First-principles data

formula & space group & case & method & remark & electron affinity [eV] & experiment \\
\hline
PtSSe & C2/m & sheet, 2 layers & optB86b-vdW & - & 4.88 & - \\
Ge$_{2}$PBr & - & two-dimensional crystal, biaxial strain ε$_{∥}$ = +2% & HSE06@PBE & - & 4.24 & - \\
SnSiO$_{4}$(010) slab & Cmmm & t$_{film}$ = 12.9 Å & DFT-LDA & - & 5.97 & - \\
2H-gallium phosphide(10$\bar{1}$0) slab & - & t$_{film}$ = 13.3 Å & PBE+D3 & - & 3.70 & GaP (F-43m): electron affinity = 4 eV (300 K) \\
TaVO$_{5}$(010) slab & P2$_{1}$/m & t$_{film}$ = 9.3 Å & vdW-DF-cx & - & 5.08 & - \\
BiSbTe$_{3}$ & - & two-dimensional crystal, biaxial strain ε$_{∥}$ = +3% & r2SCAN meta-GGA & doubtful & 4.67 & - \\
zinc-blende ZnS & F-43m & (110) surface, 7.7 Å film & revPBE+D3 & - & 3.52 & electron affinity = 3.8 eV ((110) face, photoemission ionisation energy minus band gap) \\
tungsten ditelluride (WTe$_{2}$) & - & Te$_{\mathrm{W}}$[0] in a sheet, periodic cell with 36 atoms & DFT (PBEsol) & - & 4.43 & - \\